r2SCAN meta-GGA predicts that Au2CdI4 (P-42m) has a formation energy per atom of -0.39 eV atom⁻¹.
rev-vdW-DF2 predicts that SnPt3Se8 (C2/m) has a V/N of 22.5 A^3/atom.
DFT (PBEsol) gives orthorhombic InGaAsSb (No. 25) (ε_[100] = -4.5%, uniaxial) a V/N of 27.8 A^3/atom.
DFT (PBEsol) predicts that TaMoGe2Si2 (C2/m) (remark: without LO-TO splitting) has a maximum zone-center phonon frequency (no LO-TO splitting) of 350 cm-1.
r2SCAN meta-GGA gives tetragonal Rh₂Cu₃ (No. 139) (under 8 GPa) (remark: doubtful) a net spin moment of 0.32 μB per atom.
HSE06 hybrid DFT gives tetragonal CsKS (No. 131) a softest optical mode frequency at q = 0 (negative if unstable) of 40.55 cm-1.
r2SCAN+SOC predicts that rhombohedral CuGePAs (No. 160) has a V/N of 19.9 A^3/atom.
DFT (PBEsol) predicts that cubic WPdNi₄ (No. 216) has a softest optical mode frequency at q = 0 (negative if unstable) of 104.0 cm-1.
DFT-LDA gives cubic TiCuAl₆ (No. 225) a density of states within about 0.2 eV of the Fermi energy of 0.383 states/eV per atom.
AK13 gives tetragonal NaInO₂ (No. 122) a ⟨ε∞⟩ of 2.947 and a static refractive index n(0) averaged over directions of 1.717.
r2SCAN+SOC predicts that hexagonal MnCoGe (P63/mmc) has a density of states within about 0.2 eV of the Fermi energy of 0.396 states/eV per atom, a maximum local spin moment of 3.604 μ_B and a magnitude of the largest atomic orbital magnetic moment of 0.024 μ_B. In experiments on it, the ordered moment is 2.4 μB (hexagonal Ni2In-type, for Mn, NMR).
HISS gives hexagonal BaMgPH (No. 186) a calculated band-gap energy of 2.13 eV.